{"formula": "Na2Fe2OSe2", "sg": "I4/mmm", "case": "spins parallel", "expt.": "Na2Fe2OSe2 (I4/mmm): ordered moment = 3 μB (powder, for Fe, 57Fe Mössbauer hyperfine field extrapolated to 0 K)", "xc": "GAM", "mean density of states in a window of roughly ±0.4 eV centred on EF [states/eV per atom]": 0.398, "spin polarisation near the Fermi level [%]": -95.31, "maximum atom-resolved spin moment [μB]": 3.444}
{"formula": "FeSi-type PtAl", "case": "+0.5% uniaxial strain along [110]", "xc": "LDA", "mean density of states in a window of roughly ±0.2 eV centred on EF [states/eV per atom]": 0.209}
{"formula": "Ir3Au", "sg": "R-3m", "xc": "PBEsol", "formation enthalpy [eV/atom]": 0.16}
{"formula": "wolframite-type InNbO4", "xc": "HSE06", "absorption edge at α = 10 μm⁻¹ [eV]": 5.209, "589 nm reflectivity [%]": 13.48, "real refractive index (589 nm)": 2.161, "imaginary refractive index (589 nm)": 0.000, "real refractive index (193 nm)": 2.581, "imaginary refractive index (193 nm)": 1.454}
{"formula": "Hf4CAs", "sg": "I41md", "xc": "r2SCAN+rVV10", "formation enthalpy [eV/atom]": -0.60}
{"formula": "PbHgSe2", "sg": "I-42d", "xc": "HSE06", "V/N [Å³/atom]": 34.6}
{"formula": "Sn2VS3Te3", "sg": "P3m1", "xc": "PBEsol+DMFT", "calculated bandgap [eV]": 0.00}
{"formula": "ZrSc5AlAs2", "sg": "Amm2", "xc": "r2SCAN+SOC", "remark": "doubtful: it includes the strain energy of another functional's geometry", "formation enthalpy [eV/atom]": -0.81}